DFT results

When orthorhombic TiW3 in Ama2, no. 40 (keeping the W3Mo lattice) is calculated with GGA-PBEsol, the electrical resistivity at 300 K is 79.7 μΩ cm.

We ran HSE06+D3(BJ) on rhombohedral GaS (gallium(II) sulfide) in R-3m, no. 166 and found that its average volume per atom is 20.9 Å³/atom. Experimentally, GaS (P63/mmc) has a volume of 21.57 Å³/atom (diffraction).

We ran r²SCAN on Y3CuZn2 in P-3m1 (on the lattice of Y3AuZn2) and found that its electrical resistivity at 300 K is 65.4 μΩ cm.

We ran HSE06+BSE on ilmenite-type zinc metasilicate (external pressure of 10 GPa) and found that its n_BSE(589 nm) is 1.894. As measured, ZnSiO3 (amorphous) at ambient pressure has a refractive index of 1.65 (at 589 nm).

When hexagonal AlNaAsH in P6_3mc, no. 186 (external pressure of 12 GPa) is calculated with PBEsol+D3(BJ)-ATM, the static dielectric constant ε_0 is 9.6.

When tetragonal NiYP2 in I-4m2, no. 119 is calculated with HSE06, the formation energy from the elements is -1.15 eV atom⁻¹.

We ran r2SCAN0 on SrHfV2O8 in C2/m (-1.5% uniaxial strain along [001]) and found that its calculated electronic band gap is 5.63 eV.

When hexagonal Au2Hf in P6/mmm, no. 191 (keeping the HfCu2 lattice) is calculated with GGA-PBEsol (remark: without LO-TO splitting), the highest Γ-point phonon frequency is 301 cm⁻¹.